Calculated properties

formula	space group	case	method	remark	result	expt.
AlGaS3	#25	-	DFT (r2SCAN)	-	conduction-band effective mass 0.34 mₑ	-
InGa4AlAs6	Pmm2	-	PET-MAD-S 1.6 (machine-learned potential)	-	heat of formation -0.45 eV/atom	-
CaCu2In	#166	-	DFT (r2SCAN)	-	heat of formation -0.21 eV/atom	-
Mn3ZnSeTe3	#156	cell parameters taken from Cd3ZnSeTe3	hybrid DFT (HSE06)	-	largest single-site spin moment (m_max) 4.586 Bohr magnetons; median energy of optical transitions 5.472 eV	-
GdPdAl	#189	-	DFT (LDA)	-	density of states within about 0.2 eV of the Fermi energy 0.659 states/eV per atom; spin polarization ratio near the Fermi energy 9.61 %; largest single-site spin moment (m_max) 7.243 Bohr magnetons	-
CsK2InBr4	#139	-	DFT (r2SCAN)	-	conduction-band effective mass 0.52 mₑ	-
UHf2O6	#12	-	DFT (r2SCAN)	-	volume 14.0 Å^3/atom	-
Cu2AlGaO4	#166	-	r2SCAN+D3(BJ)-ATM	without LO-TO splitting	highest-frequency Γ mode without LO–TO splitting 800 cm^-1	-
Mg3Hg5S8	R3m	at 2 GPa	hybrid DFT (HSE06)	-	volume 24.0 Å^3/atom	-
Sn2Zn2SeTe3	#156	-	hybrid DFT (HSE06)	-	calculated min. direct gap 1.237 eV	-
Mo2Sn2S7Se	#156	at 1 GPa	rVV10	-	cell parameter a 3.534 angstrom; c-axis lattice parameter 23.12 angstrom; crystal density 4.864 g cm⁻³; average nearest-neighbor distance 2.536 angstrom; mean bond length between the Mo site and its 6 nearest neighbours 2.519 angstrom	-
KAu2P	I-42d	+1.5% biaxial strain in the (001) plane	MGGAC	-	calculated bandgap 1.30 eV	-
MnS2	P-3m1	+2.4% biaxial strain in the (0001) plane	rev-vdW-DF2	-	volume 17.4 Å^3/atom	unstrained MnS2 (Pa-3): volume = 18.76 Å³/atom (diffraction)
C8H6S2	#14	uniaxial strain ε = +1.5% along [001]	HLE17	-	orientationally averaged effective hole mass (harmonic average) 6.933 mₑ	-
MnCo3	#123	-	MEAM (force field)	-	volume 11.2 Å^3/atom	-
MgSnF6	Fm-3m	-	DFT (r2SCAN)	-	cell parameter a 7.869 angstrom; crystal density 3.503 g cm⁻³; average nearest-neighbor distance 1.965 angstrom	-